DFT results

## CdAlSbS (space group No. 160)
G0W0@r2SCAN (with r2SCAN's spin-orbit coupling added) results
calculated lowest direct energy gap at the G0W0 level including spin–orbit interaction: 1.12 eV
calculated E_g,dir − E_g (G0W0+SOC): 0.00 eV

## AlSb (space group F-43m)
DD-RSH-CAM with spin-orbit coupling results
calculated band-gap energy: 1.6 eV
experimental value: band gap 1.58 eV (sphalerite, 300 K, indirect)

## Cs4Mg3Cl10 (space group Cmce)
a hybrid's calculation of manganese's light (HSE06 ΔSCF on r2SCAN+U's structure, scaled to measurement) results
emission energy E_em of Mn²⁺: 2.009 eV

## LiNiCoO₄ (space group No. 74)
r2SCAN results
cell volume per atom: 9 Å³ per atom

## Fe₂Ni (space group No. 63), (1 3 1) surface
r2SCAN results
remark: on (131), O next to Fe, H to Fe and Ni
ΔE‡_diss(H₂O*, r²SCAN): 0.77 eV
r2SCAN E_act for surface dissociation of H₂O (gas-phase initial state): 0.15 eV
r²SCAN co-adsorption energy of adjacent H₂O fragments: -1.31 eV
r2SCAN saddle-point energy for H₂O dissociation: 0.15 eV

## MnFeCo2 (space group P4/mmm), dilute Zn solute
r2SCAN results
solution energy of Zn: 0.24 eV
E_sol(Zn) at the solubility limit: 0.32 eV
volume change per Zn solute atom: 4.1 Å³

## Hf₂ZnN (space group No. 63), (0 4 1) surface
r2SCAN results
work function: 4.0 eV

## Cu₂CdSnTe₂S₂ (space group No. 5)
the study of doping limits (r2SCAN, against HSE06's band edges) results
p-type doping limit above the VBM: 0.16 eV
n-type doping limit below the conduction band minimum: 0.22 eV
minimum of the electron and hole doping limits: 0.16 eV